Simulation summary

1. Sr2HfSnO6 [P4/m]: MACE-MPA-0 (machine-learned potential) (remark: without LO-TO splitting) highest Γ-point phonon frequency 722 cm⁻¹
2. RbN3 (rubidium azide) [P4/mmm, No. 123]: PET-OMAD-S (machine-learned potential) (remark: without LO-TO splitting) highest Γ-point phonon frequency 2132 cm⁻¹; vs measured: RbN3 (I4/mcm): highest zone-centre phonon 2008 cm⁻¹ (infrared)
3. W4SeS7 [R3m], -0.5% biaxial strain in the (0001) plane: PBE+D3(BJ) (remark: without LO-TO splitting) highest Γ-point phonon frequency 429 cm⁻¹
4. zirconium beryllium silicide (ZrBeSi) [P6_3/mmc, No. 194]: GGA-PBEsol (remark: without LO-TO splitting) highest Γ-point phonon frequency 680 cm⁻¹
5. GaAlCO [P63mc], on the lattice of InAlCO: GGA-PBEsol (remark: without LO-TO splitting) highest Γ-point phonon frequency 693 cm⁻¹
6. hexagonal diamond silicon [P6_3/mmc, No. 194], under biaxial strain of +1% in the (10-10) plane, other dimensions fixed: SCC-DFTB (tight binding) (remark: without LO-TO splitting) highest Γ-point phonon frequency 504 cm⁻¹; vs measured: unstrained Si (4-layer polytype, P63/mmc): highest zone-centre phonon 516 cm⁻¹ (powder, Raman at room temperature)
7. lutetium indium gallium oxide (LuInGa2O6) [P-3m1, No. 164]: GGA-PBEsol (remark: without LO-TO splitting) highest Γ-point phonon frequency 681 cm⁻¹
8. Pb6S5Se [P-6m2, No. 187]: PET-MAD-S 1.6 (machine-learned potential) (remark: without LO-TO splitting) highest Γ-point phonon frequency 240 cm⁻¹
9. Ag4NBr [P-43m, No. 215]: PET-OMat-S (machine-learned potential) (remark: without LO-TO splitting) highest Γ-point phonon frequency 537 cm⁻¹
10. RuFe3Sn4 [R3]: PET-OMat-S (machine-learned potential) (remark: without LO-TO splitting) highest Γ-point phonon frequency 234 cm⁻¹
11. BSb (boron antimonide), 2D slab, biaxially strained in plane by +2%: GGA-PBEsol (remark: without LO-TO splitting) highest Γ-point phonon frequency 662 cm⁻¹
12. SnHgSTe [Pmm2, No. 25]: PET-OMAD-S (machine-learned potential) (remark: without LO-TO splitting) highest Γ-point phonon frequency 205 cm⁻¹